Task: estimate the DFT (PBE) result for Pd4GeSi [C2/m] (-3.6% biaxial strain in the (001) plane, other dimensions held).
Answer: calculated band gap 0.00 eV

Q: What does DFT (PBE) give for Ti₅Al₂C₃ MAX phase (under uniaxial strain of +0.5% in the [0001] direction)?
A: The average volume per atom is 13.3 Å3/atom.

Task: estimate the WC result for TiSiC₂ [R3m, #160] (biaxially strained by -2% in the (0001) plane) (remark: doubtful).
Answer: conduction-band effective mass 0.78 m_e

Q: What does DFT-LDA give for Cd₂PI [P3m1, #156]?
A: The lowest ω_opt(Γ) (< 0 if imaginary) is 27.56 cm⁻¹.

Task: estimate the DFT-LDA result for HgCl₂ (corrosive sublimate) [R3̄m, #166].
Answer: average volume per atom 24.0 Å3/atom
Measurements on HgCl2 (Pnma) find a volume of 27.37 Å³/atom (diffraction).

Q: What does GW (G₀W₀@PBEsol) give for BAlN₂ [P4̄m2, #115]?
A: The calculated minimum direct band gap is 4.537 eV.

Q: What does PBE+D3(BJ) give for Janus SnSSe [P3m1] (at 1.5 GPa)?
A: The unit-cell edge length a is 3.733 Å, the cell parameter along the c axis is 5.719 Å, the ρ is 5.526 g/cm^3, the mean distance to the closest neighbouring atom is 2.633 Å, the minimum first-shell distance around Sn is 2.605 Å and the maximum first-shell bond length around tin is 2.689 Å.

Q: What does DFT (PBEsol) give for ordered Sc₀.₆Al₀.₄N [C2/m, #12] (biaxially strained by -1.5% in the (100) plane)?
A: The ΔE vs. the undeformed cell is 7.441 meV/atom and the avg. in-plane stress (+ = tension) is -7.799 GPa.

Task: estimate the PW91 result for Cu3AsSe4 [I-42m] (-1.5% uniaxial strain along [100]).
Answer: N(E) within ~0.2 eV of EF 0.334 states/eV per atom

Task: estimate the DFT (PBEsol) result for AgInTe₂ (silver indium ditelluride) [P3m1, #156].
Answer: formation energy from the elements -0.16 eV atom⁻¹
Experimentally, AgInTe2 (I-42d) has a formation enthalpy of -123 kJ/mol, or -0.3187 eV/atom.

Task: estimate the DFT (PBEsol) result for aurous oxide in the cuprite structure.
Answer: polycrystalline longitudinal sound velocity 3.038 km s⁻¹, speed of sound (shear waves, polycrystal) 0.403 km s⁻¹ and ΘD (elastic) 53.20 K

Task: estimate the r2SCAN+rVV10 result for delafossite silver indium oxide.
Answer: C33 333.0 GPa, C44 7.47 GPa and νH 0.396

Q: What does r2SCAN meta-GGA give for K₃MnTi₇O₁₇ [Cm, #8]?
A: The net magnetization is 0.14 μ_B/atom.

Task: estimate the SevenNet-0 (machine-learned potential) result for Y₂CoIn₈ [P4/mmm, #123].
Answer: average volume per atom 23.7 Å3/atom

Q: What does rSCAN give for AuCu3-type YSn3 [Pm-3m]?
A: The calculated band gap is 0.00 eV.

Q: What does PET-OMAD-S (machine-learned potential) give for ordered Hf₀.₅Zr₀.₅N [P6̄m2, #187] (under uniaxial strain of +0.5% in the [11̄00] direction)?
A: The ΔE vs. the undeformed cell is 0.349 meV/atom and the uniaxial stress (+ tensile, − compressive) is 1.896 GPa.

Task: estimate the HSE06 hybrid DFT result for a free-standing 2D crystal of Nb₄Te₃SSe₄ (remark: doubtful: the step to a band edge, which was taken from another method's bands, may not hold here).
Answer: calculated band gap 0.00 eV

Q: What does r2SCAN+rVV10 give for Rb4Pd3Ni3S8 [C2] (+2% biaxial strain in the (001) plane, other dimensions held)?
A: The conduction-band effective mass is 1.05 m_e.

Task: estimate the PBE+D3(BJ) result for silver monoiodide-IV (remark: without LO-TO splitting).
Answer: highest Γ-point phonon frequency 122 cm⁻¹
In the lab, AgI (P63mc) shows a highest zone-centre phonon of 112 cm⁻¹ (nanostructure, Raman scattering).

Q: What does HSE06@PBE give for Al2AsSb [P3m1] (+2% biaxial strain in the (0001) plane, other dimensions held)?
A: The calculated band gap is 0.75 eV.

Q: What does rVV10 give for a free-standing 2D crystal of HfVSe₂Te₂ (remark: doubtful)?
A: The workfunction is 4.86 eV.

Q: What does DFT (PBEsol) give for HfNiGeSi [Pmn2₁, #31] (+2.4% biaxial strain in (010), no Poisson relaxation)?
A: The mean distance to the closest neighbouring atom is 2.471 Å, the minimum first-shell distance around Ni is 2.365 Å and the maximum first-shell bond length around nickel is 2.444 Å.

Task: estimate the optB88-vdW result for ZrSSe [P3m1, #156].
Answer: lowest ω_opt(Γ) (< 0 if imaginary) 111.0 cm⁻¹

Q: What does r2SCAN+rVV10 give for Cu₃GeO₄ [C2/m, #12] (keeping the Sn₃GeO₄ lattice)?
A: The N(E) within ~0.4 eV of EF is 0.374 states/eV per atom.